DFT results

crystal & space group & case & method & remark & highest-frequency Γ mode without LO–TO splitting [cm-1] & experiment \\
\hline
ordered AlP$_{0.4}$As$_{0.4}$Sb$_{0.2}$ & R3m, rhombohedral & at 3 GPa & PBEsol & without LO-TO splitting & 463 & - \\
Ti$_3$S & R$\bar{3}$c, rhombohedral & - & r2SCAN & without LO-TO splitting & 493 & - \\
pyrite-type SiN$_2$ & - & +0.5% uniaxial strain along [110] & PBEsol & without LO-TO splitting & 1021 & - \\
ordered HgSe$_{0.75}$S$_{0.25}$ & Amm2, orthorhombic & -4.5% uniaxial strain along [010] & Stillinger-Weber (force field) & without LO-TO splitting & 345 & - \\
Sn$_4$HfS$_4$Se$_6$ & P3m1, trigonal & on the lattice of Sn4GeS4Se6 & r2SCAN+D3(BJ) & without LO-TO splitting & 339 & - \\
Rh2PdAuNi4Ge4 & I4mm & - & PET-OMAD-S (machine-learned potential) & without LO-TO splitting & 316 & - \\
B1 BaO & - & +0.5% biaxial strain in the (001) plane & PET-OMat-S (machine-learned potential) & without LO-TO splitting & 106 & unstrained BaO (Fm-3m): highest zone-centre phonon = 146 cm⁻¹ (infrared TO mode) \\
KAuC2 & P4/mmm & - & PBEsol & without LO-TO splitting & 1990 & highest zone-centre phonon = 1997 cm⁻¹ (powder, Raman) \\
Al2SeS & Pmn21 & - & PET-MAD-S 1.6 (machine-learned potential) & without LO-TO splitting & 465 & - \\
ilmenite-type ZnTiO3 & R-3 & - & PBEsol & without LO-TO splitting & 688 & - \\
ordered In$_{0.75}$Al$_{0.25}$Sb$_{0.25}$As$_{0.75}$ & R3m, rhombohedral & - & r2SCAN & without LO-TO splitting & 355 & - \\
BeCd$_4$S$_5$ & I$\bar{4}$, tetragonal & - & r2SCAN+D4 & without LO-TO splitting & 490 & - \\
Ta$_2$O$_5$ & Pmmn, orthorhombic & +3% uniaxial strain along [010] & r2SCAN & without LO-TO splitting & 959 & - \\
RbNa$_2$Sc$_3$Te$_6$ & Cm, monoclinic & - & PBEsol & without LO-TO splitting & 246 & - \\
Hf2ZrGa3Al6 & Fmmm & -0.8% biaxial strain in the (001) plane & PBEsol & without LO-TO splitting & 353 & - \\
ordered Cd$_{0.75}$Zn$_{0.25}$S & P$\bar{4}$3m, cubic & - & r2SCAN & without LO-TO splitting & 299 & - \\
NbMoSi$_2$ & P3m1, trigonal & - & PBEsol & without LO-TO splitting & 444 & - \\
SnPbGe3Si3 & Pm & -1.6% biaxial strain in the (001) plane & r2SCAN & without LO-TO splitting & 377 & - \\
SnGeSi6 & P3m1 & - & LDA & without LO-TO splitting & 489 & - \\
NbTi$_2$Ru & P4/mmm, tetragonal & - & PBEsol & without LO-TO splitting & 300 & - \\
In$_7$P$_2$As$_4$Sb & R3m, rhombohedral & - & PBEsol & without LO-TO splitting & 308 & - \\
Y$_3$Al$_2$InN$_6$ & C2/m, monoclinic & on the lattice of Y3Sc2InN6 & r2SCAN & without LO-TO splitting & 650 & - \\
rhombohedral perovskite KNbO$_3$ & - & +0.8% biaxial strain in the (11-20) plane & PBEsol & without LO-TO splitting & 574 & unstrained KNbO3 (R3m): highest zone-centre phonon = 600 cm⁻¹ (A1(TO) frequency) \\
Sc2SnSb & R-3m & - & HISS & without LO-TO splitting & 247 & - \\
LaInF$_6$ & R$\bar{3}$, rhombohedral & - & PBEsol & without LO-TO splitting & 578 & - \\
α-CO & P2$_1$3, cubic & - & vdW-DF3-opt2 & without LO-TO splitting & 2116 & highest zone-centre phonon = 2139 cm⁻¹ (Raman scattering) \\
LiRuF$_6$ & P312, trigonal & +3% biaxial strain in the (11-20) plane & CHGNet 0.3.0 (machine-learned potential) & without LO-TO splitting & 595 & - \\
RhPdCuAl & F$\bar{4}$3m, cubic & at 6 GPa & SOGGA & without LO-TO splitting & 317 & - \\
Ti3Mo2Cu & P4/mmm & - & EAM (force field) & without LO-TO splitting & 251 & - \\
InSbTe$_4$ & C2/m, monoclinic & - & SevenNet-l3i5 (machine-learned potential) & without LO-TO splitting & 136 & - \\
Pb$_4$C$_3$Ge & I$\bar{4}$2m, tetragonal & - & PET-MAD-S 1.6 (machine-learned potential) & without LO-TO splitting & 458 & - \\
hexagonal ZrO & P$\bar{6}$2m, hexagonal & - & PBEsol & without LO-TO splitting & 534 & - \\